Computed values

According to r²SCAN, cubic vanadium cobalt silicide (VCoSi) [F-43m] (-3% biaxial strain in the (001) plane) has a calculated band gap of 0.58 eV.
At the r2SCAN+D3(BJ) level, monoclinic SiCl$_{3}$ [C2/m] (+4.5% shear strain between [010] and [100]) (remark: without LO-TO splitting) shows a highest zone-center phonon frequency of 620 cm-1.
At the GGA-PBE level, monoclinic titanium molybdenum iridium silicide (Ti$_{2}$MoIrSi$_{4}$) [Pm] (-1.5% biaxial strain in the (001) plane) (remark: doubtful: the average over energy may be far from the value at the Fermi level itself, and can even change the other way) shows a density of states within about 0.2 eV of the Fermi level of 0.506 states/eV per atom.
At the PBE0@PBE level, monoclinic gallium aluminum nitride (Ga$_{2}$AlN$_{3}$) [Cc] (-3% biaxial strain in the (001) plane) shows a calculated smallest direct gap of 4.484 eV. When Ga2AlN3 (alloy, P63mc) is measured, the band gap is 4.09 eV (film, photoluminescence peak).
According to PET-OMat-S (machine-learned potential), monoclinic Ga$_{3}$In$_{3}$N$_{4}$As$_{2}$ [Cm] has a lowest optical phonon at the zone centre (negative if imaginary) of 36.61 cm⁻¹.
According to GGA-PBE, AuIn2 [P-3m1] has a volume of 24.6 Å³/atom. When AuIn2 (Fm-3m) is measured, the volume is 22.91 Å³/atom (diffraction).
According to RPBE, orthorhombic SnSiO$_{4}$ [Cmmm] (+2.4% biaxial strain in the (010) plane, other dimensions held) has a lowest optical phonon at the zone centre (negative if imaginary) of 141.3 cm⁻¹.
According to GW (G₀W₀@PBE), zinc-blende beryllium oxide (-0.8% biaxial strain in the (111) plane) has a calculated band gap of 9.36 eV. When unstrained BeO (adamantine) is measured, the band gap is 10.5 eV (300 K).
According to GGA-PBE, trigonal CoNi$_{2}$Pd intermetallic [P3m1] has a density of states within about 0.2 eV of the Fermi level of 1.371 states/eV per atom, a mean Fermi velocity of 2.450 10⁵ m/s, a spin polarisation near the Fermi level of -76.52 % and a largest spin moment on one atom of 1.846 μB.
According to GGA-PBEsol, B2 FeCo has an elastic constant C12 of 177.3 GPa, a largest spin moment on one atom of 2.715 μB, a Poisson's ratio (Hill average) of 0.301, a longitudinal speed of sound in a polycrystal of 6.312 km/s, a transverse speed of sound in a polycrystal of 3.366 km/s and an elastic Debye temperature of 503.9 K. Experiment gives FeCo (Pm-3m) an ordered moment of 2.9 μB (for Fe, ordered alloy, neutron diffraction and magnetometer).
At the GGA-PBE level, HfTi7Si8 [Pmmm] (+1.6% uniaxial strain along [010]) shows a density of states within about 0.4 eV of the Fermi level of 0.568 states/eV per atom.
According to PET-OMat-S (machine-learned potential), orthorhombic Fe$_{3}$Co$_{2}$Ni intermetallic [Cmmm] has a formation energy of -0.01 eV/atom.